According to DFT (LDA), Sc2SeTe2 (R3m) has a volume of 26 A^3/atom.
According to DFT-PBE, Ba2SbTaO6 (#123) has a volume of 16 A^3/atom.
According to DFT-PBE, PdCo3 (#44) (nonmagnetic calculation) has a volume of 12 A^3/atom.
As measured, unstrained SiC (R3m) has a volume of 10.33 Å³/atom (diffraction). According to GFN1-xTB (tight binding), 4H-SiC (+3% (0001) biaxial strain) has a volume of 12 A^3/atom.
Experimentally, CuAlO2 (R-3m) at ambient pressure has a volume of 10.04 Å³/atom (diffraction). At the DFT-PBEsol level, CuAlO2 (Cmc21) (at 2.5 GPa) shows a volume of 10 A^3/atom.
At the SevenNet-l3i5 (machine-learned potential) level, NiCo2IrGe2 (#115) shows a volume of 13 A^3/atom.
At the SevenNet-l3i5 (machine-learned potential) level, ordered AlP0.25As0.75 (#25) (-0.8% (001) biaxial strain) shows a volume of 23 A^3/atom.
Measurements on unstrained ZrO2 (Pca21) find a volume of 11.28 Å³/atom (diffraction). At the DFT-PBEsol level, polar orthorhombic ZrO2 (-2% (001) biaxial strain) shows a volume of 11 A^3/atom.
At the PET-MAD-S 1.6 (machine-learned potential) level, HfZr2TiSi8 (Cm) shows a volume of 16 A^3/atom.
At the PET-OMAD-S (machine-learned potential) level, La2AlGaO6 (R-3) (at 15 GPa) shows a volume of 11 A^3/atom.
At the PBE+D3(BJ) level, ordered W0.5Mo0.5STe (#6) (under uniaxial strain of -1.6% in the [010] direction) shows a volume of 21 A^3/atom.
At the DFT-PBE level, TiRuCN (R3m) shows a volume of 10 A^3/atom.
Measurements on SnCs2Cl6 (Fm-3m) find a volume of 30.78 Å³/atom (diffraction). According to MACE-MPA-0 (machine-learned potential), vacancy-ordered double perovskite SnCs2Cl6 (#225) has a volume of 35 A^3/atom.
At the DFT-PBEsol level, BaTi3O6 (P4/mmm) shows a volume of 12 A^3/atom.
According to DFT (LDA), SnPtCdLi (#216) has a volume of 17 A^3/atom.
According to MACE-MPA-0 (machine-learned potential), VMnSr2O6 (#123) (under 4 GPa pressure) has a volume of 12 A^3/atom.
At the MACE-MPA-0 (machine-learned potential) level, GaAl2BAs4 (#111) (+2.4% (001) biaxial strain) shows a volume of 21 A^3/atom.
At the DFT-PBE level, TaSiC2 (#186) shows a volume of 12 A^3/atom.
At the PET-OMAD-S (machine-learned potential) level, NbZr2TiSi4 (#47) shows a volume of 16 A^3/atom.
In the lab, WP2 (C2/m) shows a volume of 14.60 Å³/atom (diffraction). At the DFT-PBEsol level, alpha-WP2 shows a volume of 14 A^3/atom.
According to DFT-PBEsol, InLiMn2O4 (Pmm2) has a volume of 11 A^3/atom.
Measurements on unstrained Ta3LaO9 (Pnma) find a volume of 12.11 Å³/atom (diffraction). According to SevenNet-0 (machine-learned potential), Ta3LaO9 (#12) (under uniaxial strain of -1% in the [010] direction) has a volume of 14 A^3/atom.
At the DFT-PBE level, NbAlO4 (#4) shows a volume of 10 A^3/atom.
When PbSe (Fm-3m) is measured, the volume is 28.71 Å³/atom (diffraction). According to DFT-PBE, rock-salt PbSe (#225) has a volume of 30 A^3/atom.